Ag2 Cu1 K1 O2 (I4/mmm, #139) by DFT-LDA → density of states N(E) averaged over approximately EF ± 0.2 eV 0.136 states/eV per atom
N4 Sc5 (R-3m, #166) by vdW-DF3-opt2 → density of states N(E) averaged over approximately EF ± 0.2 eV 0.294 states/eV per atom
Ag1 Br1 I2 Sr1 (C2, #5) by SevenNet-0+D3(BJ) (machine-learned potential) (remark: without LO-TO splitting) → maximum zone-center phonon frequency (no LO-TO splitting) 142 cm⁻¹
ordered Mg0.25Zn0.75Te (P3m1, #156) by evGW0@r2SCAN → computed energy band gap 2.67 eV; vs experimental value: Mg0.25Zn0.75Te (alloy, F-43m): band gap = 2.4 eV (UV-vis-NIR transmittance)
Cl6 Ga1 Nb1 (R-3, #148) by HSE → computed direct band gap 2.028 eV
Au1 S1 Te1 Y1 (R-3m, #166), on the lattice of LaAuSTe by rVV10 (remark: without LO-TO splitting) → maximum zone-center phonon frequency (no LO-TO splitting) 264 cm⁻¹
Al1 Ga1 N1 P1 (P3m1, #156), at 4.5 GPa by GGA-PBEsol (remark: without LO-TO splitting) → maximum zone-center phonon frequency (no LO-TO splitting) 687 cm⁻¹
Au1 Sr2 (Fm-3m, #225) by DFT-LDA (remark: without LO-TO splitting) → maximum zone-center phonon frequency (no LO-TO splitting) 128 cm⁻¹